Computed values

* Na2WO4 (space group Fd-3m): MS2 volume per atom 13 Å^3/atom; vs experimental value: volume 13.59 Å³/atom (298 K, diffraction)
* scheelite-type SrMoO4 (space group I41/a): hybrid DFT (HSE06) (remark: without LO-TO splitting) highest Γ-point phonon frequency 933 cm-1; vs experimental value: highest zone-centre phonon 888 cm⁻¹ (spontaneous Raman)
* Heusler Co2TiAl: revPBE+D3 E_form -0.7 eV per atom; vs experimental value: formation enthalpy -220 kJ/mol (powder, 298 K, high-temperature direct synthesis calorimetry)
* delta-yttrium sesquisulfide: r2SCAN+D3 volume per atom 24 Å^3/atom; vs experimental value: volume 23.57 Å³/atom (293 K, diffraction)
* ε-Cu3Sn (space group Cmcm, no. 63): rev-vdW-DF2 cell parameter a 5.536 angstrom, unit-cell edge length b 48.447 angstrom, c-axis lattice parameter 4.286 angstrom; vs experimental value: a = 5.521, b = 47.781, c = 4.334 Å (293 K, diffraction, on the paper's own axes)
* alpha-germanium monoselenide (space group Pnma, no. 62): SCAN volume per atom 24 Å^3/atom; vs experimental value: volume 22.91 Å³/atom (diffraction)
* L12 ZrRh3 (space group Pm-3m, no. 221): BEEF-vdW polycrystalline shear modulus G 107 GPa, effective isotropic Young modulus Y 272 GPa, isotropic Poisson ratio ν 0.273, C11 300 GPa, C12 151 GPa, C13 151 GPa
* CeVO4 (cerium orthovanadate) (space group I41/amd, no. 141): DFT (PBE) volume per atom 15 Å^3/atom; vs experimental value: volume 14.83 Å³/atom (diffraction)
* tetragonal thallium indium selenide (space group I4/mcm, no. 140): PBE0 K_0 25 GPa
* CsCl-type ScPt: optB88-vdW E_form -1.3 eV per atom; vs experimental value: formation enthalpy -209.6 kJ/mol, or -1.086 eV/atom
* BiTaO4 (bismuth orthotantalate) (space group Pnna, no. 52): hybrid DFT (HSE06) cell parameter a 5.661 angstrom, unit-cell edge length b 11.801 angstrom, c-axis lattice parameter 4.985 angstrom; vs experimental value: a = 5.638, b = 11.773, c = 4.961 Å (diffraction, on the paper's own axes)
* Cs3Bi2Br9 (space group P-3m1): rVV10 cell parameter a 7.927 angstrom, c-axis lattice parameter 9.870 angstrom; vs experimental value: a = 7.967, c = 9.842 Å (layered vacancy-ordered perovskite, 300 K, powder XRD)
* scandium chromium oxide Sc3CrO6 (space group R-3, no. 148): HSE06+D3 highest Γ-point phonon frequency including LO-TO splitting 770 cm-1
* cubic cesium tin(IV) bromide: r2SCAN, corrected for spin-orbit coupling E_form -1.4 eV per atom
* GdVO4 (gadolinium orthovanadate) (space group I41/amd, no. 141): r2SCAN+D3 C33 318 GPa, C44 46.2 GPa, C66 13.7 GPa
* NaSc(SeO3)2 (space group Pnma): RPBE cell parameter a 13.394 angstrom, unit-cell edge length b 5.615 angstrom, c-axis lattice parameter 8.496 angstrom; vs experimental value: a = 12.807, b = 5.465, c = 8.141 Å (298 K, diffraction, on the paper's own axes)